At the GGA-PBEsol level, ordered Ga0.25Al0.75P0.75As0.25 (R3m, #160) (+3% axial strain along [0001] at fixed cross-section) shows a mean distance to the nearest neighbour of 2.402 Å, a shortest distance from P to its first shell of neighbours of 2.394 Å and a longest distance from P to its first shell of neighbours of 2.414 Å.

According to GGA-PBEsol, Pt5PdGeSi5 (Pm, #6) has a density of states within about 0.4 eV of the Fermi level of 0.203 states/eV per atom.

In experiments on VO2 (C2/m), the band gap is 0.6 eV (give or take 0.1, in a phase that strain holds, at an unstated temperature, by infrared spectroscopy and ellipsometry, on a twinned crystal). According to DFT-LDA, vanadium(IV) oxide(B) (C2/m, #12) (shear strain of +4.5% between the [010] and [100] directions) has a computed band gap of 0.0 eV.

At the DFT-LDA level, a sheet of In2Te3 (+2.25% biaxial strain in its plane) (remark: doubtful) shows a density of states within about 0.2 eV of the Fermi level of 0.447 states/eV per atom.